First-principles data

crystal & symmetry & system & measured & method & remark & result \\
\hline
Cu$_{2}$CdGeTe$_{4}$ & I$\bar{4}$2m & point defect $\mathrm{Bi_{Te}}$, 5% Bi substitution & - & HSE06 & - & theoretical largest energy gap near the Fermi level 0.420 eV; theoretical electronic gap between occupied and empty levels 0.000 eV \\
Li$_{2}$PdTeO$_{6}$ & R3 & point defect $\mathrm{Br_{Te}}$, 1-in-4 replacement & - & HSE06 & doubtful & theoretical largest energy gap near the Fermi level 1.659 eV \\
FrRb$_{4}$H$_{5}$ & Immm & point defect $\mathrm{F_{H}}$ (site 1 of 3), 1-in-15 replacement & - & DD-RSH-CAM & - & theoretical largest energy gap near the Fermi level 5.536 eV; theoretical electronic gap between occupied and empty levels 5.536 eV \\
Ca$_{9}$Sn$_{3}$O$_{2}$ & P$\bar{3}$m1 & point defect $\mathrm{In_{Sn}}$ (site 2 of 2), 1-in-6 replacement & - & HSE06 & doubtful: the moment doesn't fit the electron count, so bands are partly filled on this k-mesh & theoretical largest energy gap near the Fermi level 0.262 eV; theoretical electronic gap between occupied and empty levels 0.000 eV; net spin magnetic moment per cell 0.500 μ_B; maximum site-projected spin moment 0.051 μ_B \\
La$_{2}$TaNbO$_{8}$ & C2 & - & - & GW (G0W0 from r²SCAN) & - & theoretical largest energy gap near the Fermi level 5.421 eV; theoretical electronic gap between occupied and empty levels 5.421 eV \\
β-Al$_{2}$TiO$_{5}$ & - & point defect $\mathrm{Ni_{Al}}$, 8.33% Ni substitution & - & HSE06 & doubtful: the cell isn't fully relaxed & theoretical largest energy gap near the Fermi level 2.647 eV; theoretical electronic gap between occupied and empty levels 2.647 eV; net spin magnetic moment per cell 3 μ_B; maximum site-projected spin moment 2.137 μ_B \\
YInSe$_{2}$ & R$\bar{3}$m & point defect $\mathrm{V_{Se}}^{0}$, 28-atom host supercell & - & B3PW91 & - & theoretical largest energy gap near the Fermi level 1.617 eV; theoretical electronic gap between occupied and empty levels 1.617 eV \\
Ga$_{4}$Se$_{3}$S & Pmn2$_{1}$ & - & - & DD-PBE0 & - & theoretical largest energy gap near the Fermi level 1.994 eV; theoretical electronic gap between occupied and empty levels 1.994 eV \\
Ba6PtS5 & C2/m & P substituting for S (site 3 of 3), 1 in 15 & - & HSEsol & - & theoretical largest energy gap near the Fermi level 1.374 eV; theoretical electronic gap between occupied and empty levels 1.198 eV; net spin magnetic moment per cell 1 μ_B \\
K2TlSbCl6 & R3 & - & - & HSE06 & - & theoretical largest energy gap near the Fermi level 3.195 eV; theoretical electronic gap between occupied and empty levels 3.195 eV \\
chalcopyrite MgSiP$_{2}$ & - & point defect $\mathrm{Zn_{Mg}}$, 1-in-8 replacement & undoped MgSiP2 (I-42d): band gap 2.2 eV & r2SCAN & - & theoretical largest energy gap near the Fermi level 1.607 eV; theoretical electronic gap between occupied and empty levels 1.607 eV \\
ZrSnS$_{2}$Se$_{2}$ & Cc & - & - & B3LYP & - & theoretical largest energy gap near the Fermi level 1.135 eV; theoretical electronic gap between occupied and empty levels 1.135 eV \\
In3Ga3PAs5 & Cm & Si substituting for Ga (site 2 of 3), 1 in 9 & - & r2SCAN & - & theoretical largest energy gap near the Fermi level 0.371 eV; theoretical electronic gap between occupied and empty levels 0.000 eV \\
Nb$_{2}$Si$_{25}$C$_{27}$ & R3m & far configuration & - & PBEsol & doubtful: the moment doesn't fit the electron count, so bands are partly filled on this k-mesh & theoretical largest energy gap near the Fermi level 1.369 eV; theoretical electronic gap between occupied and empty levels 0.000 eV \\
MgMn$_{2}$P$_{2}$O$_{8}$F$_{2}$ & P1 & point defect $\mathrm{V_{F}}^{0}$ (next to 1 Mg and 1 Mn), 30-atom host supercell & - & PBEsol & doubtful & theoretical largest energy gap near the Fermi level 0.413 eV \\
RuPSe & P2$_{1}$/c & point defect $\mathrm{Te_{P}}$, 8.33% Te substitution & - & HSE06 & - & theoretical largest energy gap near the Fermi level 0.535 eV; theoretical electronic gap between occupied and empty levels 0.000 eV \\
In$_{5}$Al$_{2}$As$_{7}$ & I$\bar{4}$m2 & point defect $\mathrm{Zn_{In}}$ (site 1 of 3), 1-in-10 replacement & - & r2SCAN & - & theoretical largest energy gap near the Fermi level 0.648 eV; theoretical electronic gap between occupied and empty levels 0.000 eV \\
artroeite (H$_{2}$PbAlO$_{2}$F$_{3}$) & - & point defect $\mathrm{V_{F}}^{0}$ (next to 1 Al), 36-atom host supercell & - & HSE06 & - & theoretical largest energy gap near the Fermi level 4.094 eV; theoretical electronic gap between occupied and empty levels 1.191 eV; net spin magnetic moment per cell 1 μ_B; maximum site-projected spin moment 0.151 μ_B \\
PtPdS4 & C2/m & Cl substituting for S (next to 2 Pd and 1 Pt), 1 in 24 & - & HSE06+D3(BJ) & - & theoretical largest energy gap near the Fermi level 0.504 eV; theoretical electronic gap between occupied and empty levels 0.323 eV; net spin magnetic moment per cell 1 μ_B; maximum site-projected spin moment 0.241 μ_B \\
InAlAs$_{2}$ & P3m1 & - & - & PBEsol & - & theoretical largest energy gap near the Fermi level 0.532 eV; theoretical electronic gap between occupied and empty levels 0.532 eV \\
In2GaN3 & R3 & - & - & vdW-DF-cx & - & theoretical largest energy gap near the Fermi level 0.209 eV; theoretical electronic gap between occupied and empty levels 0.209 eV \\
Cu2SiS3 & Cm & Cl substituting for S (next to 3 Cu and 1 Si), 1 in 18 & undoped Cu2SiS3 (Cc): band gap 2.56 eV (powder) & r2SCAN & - & theoretical largest energy gap near the Fermi level 0.575 eV; theoretical electronic gap between occupied and empty levels 0.575 eV \\
Cs$_{2}$NaLuAt$_{6}$ & Fm$\bar{3}$m & point defect $\mathrm{Na_{At}}^{0}$, 30-atom host supercell & - & HSE06 & - & theoretical largest energy gap near the Fermi level 2.196 eV; theoretical electronic gap between occupied and empty levels 0.693 eV \\
RaSrBr4 & R-3m & - & - & TASK & - & theoretical largest energy gap near the Fermi level 7.012 eV; theoretical electronic gap between occupied and empty levels 7.012 eV \\
InAl$_{3}$P$_{4}$ & R3m & point defect $\mathrm{Tl_{In}}$, 1-in-4 replacement & - & LDA & - & theoretical largest energy gap near the Fermi level 0.956 eV; theoretical electronic gap between occupied and empty levels 0.956 eV \\
Pb$_{5}$SnSSe$_{5}$ & P1 & point defect $\mathrm{V_{Se}}^{0}$ (site 2 of 5), 36-atom host supercell & - & HSE06 & doubtful: the cells may differ in a second way, such as a distortion that only some of them made, so their differences needn't come from the stated change & theoretical largest energy gap near the Fermi level 0.644 eV; theoretical electronic gap between occupied and empty levels 0.644 eV \\
PdSnSe$_{4}$ & - & point defect $\mathrm{V_{Sn}}^{0}$ in a sheet, 36-atom host supercell & - & HSE06 & - & theoretical largest energy gap near the Fermi level 0.747 eV; theoretical electronic gap between occupied and empty levels 0.747 eV \\
3C-SiC & F-43m & Fe substituting for Si, 1 in 27 & undoped SiC (3C, F-43m): band gap 2.3 eV (indirect) & CAM-B3LYP & - & theoretical largest energy gap near the Fermi level 5.135 eV; theoretical electronic gap between occupied and empty levels 5.135 eV \\
Cu$_{2}$CdGeSTe$_{3}$ & Cm & - & - & HSE06 & doubtful & theoretical largest energy gap near the Fermi level 0.843 eV \\
ScInCrF6 & C2 & neutral F interstitial, 27-atom cell & - & HSE06 & - & theoretical largest energy gap near the Fermi level 3.033 eV; theoretical electronic gap between occupied and empty levels 3.033 eV; net spin magnetic moment per cell 11 μ_B; maximum site-projected spin moment 3.341 μ_B \\
Ga$_{8}$PAs$_{4}$Sb$_{3}$ & Cm & point defect $\mathrm{Sb_{As}}^{0}$ (site 2 of 4), 32-atom host supercell & - & HSE06 & - & theoretical largest energy gap near the Fermi level 0.786 eV; theoretical electronic gap between occupied and empty levels 0.786 eV \\
ThRhSb & F$\bar{4}$3m & point defect $\mathrm{V_{Rh}}^{0}$, 24-atom host supercell & - & r²SCAN+SOC & - & theoretical largest energy gap near the Fermi level 0.556 eV; theoretical electronic gap between occupied and empty levels 0.000 eV \\